Computed values

r2SCAN+rVV10 predicts that tetragonal Sr<sub>5</sub>Te<sub>4</sub>Se [I4/mmm] (remark: without LO-TO splitting) has an ω<sub>max</sub>(Γ) of 167 1/cm. r²SCAN predicts that orthorhombic Te<sub>2</sub>SO<sub>4</sub>F<sub>6</sub> [P2<sub>1</sub>2<sub>1</sub>2<sub>1</sub>] (remark: without LO-TO splitting) has an ω<sub>max</sub>(Γ) of 1144 1/cm. r²SCAN predicts that monoclinic Li<sub>2</sub>SeO<sub>4</sub>·H<sub>2</sub>O [P2<sub>1</sub>] (remark: without LO-TO splitting) has an ω<sub>max</sub>(Γ) of 3670 1/cm. r²SCAN gives KZn2(BO3)Br2 [R32] (remark: without LO-TO splitting) an ω<sub>max</sub>(Γ) of 1262 1/cm. r²SCAN gives hexagonal Hf<sub>6</sub>PtAl<sub>2</sub> [P-62m] (remark: has imaginary modes; without LO-TO splitting) an ω<sub>max</sub>(Γ) of 318 1/cm. r²SCAN gives SrTiTeO6 [P312] (remark: without LO-TO splitting) an ω<sub>max</sub>(Γ) of 696 1/cm. r²SCAN gives rhombohedral IrF<sub>3</sub> [R-3c] (remark: without LO-TO splitting) an ω<sub>max</sub>(Γ) of 586 1/cm. r²SCAN predicts that YbCoGe2 [Cmcm] (remark: without LO-TO splitting) has an ω<sub>max</sub>(Γ) of 314 1/cm. r²SCAN gives orthorhombic Dy(SeO<sub>3</sub>)Cl [Pnma] (remark: without LO-TO splitting) an ω<sub>max</sub>(Γ) of 878 1/cm. r²SCAN predicts that Sr2CaO3 [Fddd] (remark: without LO-TO splitting) has an ω<sub>max</sub>(Γ) of 486 1/cm. r²SCAN gives cubic Na<sub>4</sub>Ga<sub>3</sub>Ge<sub>3</sub>O<sub>12</sub>I [P-43n] (remark: without LO-TO splitting) an ω<sub>max</sub>(Γ) of 891 1/cm. r2SCAN+rVV10 gives Tl6ICl5 [C2/m] (remark: has imaginary modes; without LO-TO splitting) an ω<sub>max</sub>(Γ) of 149 1/cm. r²SCAN predicts that tetragonal Sr<sub>2</sub>MgRhO<sub>6</sub> [I4/m] (remark: without LO-TO splitting) has an ω<sub>max</sub>(Γ) of 744 1/cm. r2SCAN+U predicts that trigonal Sr<sub>3</sub>CrNb<sub>2</sub>O<sub>9</sub> [P-3m1] (remark: has imaginary modes; without LO-TO splitting) has an ω<sub>max</sub>(Γ) of 798 1/cm. r2SCAN+rVV10 predicts that monoclinic MoO<sub>2</sub>Br<sub>2</sub> [Cc] (remark: without LO-TO splitting) has an ω<sub>max</sub>(Γ) of 944 1/cm. r2SCAN+rVV10 predicts that orthorhombic CsSmSiS<sub>4</sub> [P2<sub>1</sub>2<sub>1</sub>2<sub>1</sub>] (remark: without LO-TO splitting) has an ω<sub>max</sub>(Γ) of 570 1/cm. r²SCAN gives monoclinic Al(SO<sub>4</sub>)F [C2/c] (remark: without LO-TO splitting) an ω<sub>max</sub>(Γ) of 1235 1/cm. r2SCAN+U gives CaMo2O4 [Pmmn] (remark: without LO-TO splitting) an ω<sub>max</sub>(Γ) of 611 1/cm. r²SCAN predicts that rhombohedral Cu<sub>3</sub>ZnF<sub>7</sub> [R3m] (remark: has imaginary modes; without LO-TO splitting) has an ω<sub>max</sub>(Γ) of 571 1/cm. r²SCAN gives orthorhombic HfO(SO<sub>4</sub>) [Pnma] (remark: has imaginary modes; without LO-TO splitting) an ω<sub>max</sub>(Γ) of 1273 1/cm. r2SCAN+U predicts that C8H8N2Na2O14U [P-1] (remark: without LO-TO splitting) has an ω<sub>max</sub>(Γ) of 3767 1/cm. r2SCAN+U predicts that Sr5Mn3O12F [P63/m] (remark: without LO-TO splitting) has an ω<sub>max</sub>(Γ) of 869 1/cm. r²SCAN gives monoclinic CaZrSiO<sub>5</sub> [C2/c] (remark: has imaginary modes; without LO-TO splitting) an ω<sub>max</sub>(Γ) of 972 1/cm. r2SCAN+U+rVV10 gives double perovskite Cs2NaFeCl6 [Fm-3m] (remark: without LO-TO splitting) an ω<sub>max</sub>(Γ) of 297 1/cm. Measurements on Cs2NaFeCl6 (Fm-3m) find a highest zone-centre phonon of 299.7 cm⁻¹ (single crystal, 110 K, polarised Raman scattering). r²SCAN gives monoclinic K<sub>3</sub>GdV<sub>2</sub>O<sub>8</sub> [P2<sub>1</sub>/m] (remark: without LO-TO splitting) an ω<sub>max</sub>(Γ) of 925 1/cm. r2SCAN+U predicts that La4MgMo2O12 [P-1] (remark: without LO-TO splitting) has an ω<sub>max</sub>(Γ) of 740 1/cm. r2SCAN+U gives thortveitite-type Ni<sub>2</sub>As<sub>2</sub>O<sub>7</sub> (remark: has imaginary modes; without LO-TO splitting) an ω<sub>max</sub>(Γ) of 1030 1/cm. r2SCAN+rVV10 predicts that tetragonal ErAgTe<sub>2</sub> [P-42<sub>1</sub>m] (remark: without LO-TO splitting) has an ω<sub>max</sub>(Γ) of 154 1/cm. r²SCAN predicts that hexagonal-diamond Ge (remark: without LO-TO splitting) has an ω<sub>max</sub>(Γ) of 295 1/cm. In the lab, Ge (P63/mmc) shows a highest zone-centre phonon of 299 cm⁻¹ (4-layer polytype, powder, Raman). r2SCAN+rVV10 gives monoclinic C<sub>6</sub>H<sub>6</sub>N<sub>2</sub>O<sub>8</sub>U [Pc] (remark: without LO-TO splitting) an ω<sub>max</sub>(Γ) of 3516 1/cm. r²SCAN gives rhombohedral Rb<sub>2</sub>Mo(IO<sub>3</sub>)<sub>6</sub> [R-3] (remark: has imaginary modes; without LO-TO splitting) an ω<sub>max</sub>(Γ) of 811 1/cm. r2SCAN+U predicts that monoclinic SrNiRuO<sub>6</sub> [C2] (remark: has imaginary modes; without LO-TO splitting) has an ω<sub>max</sub>(Γ) of 710 1/cm.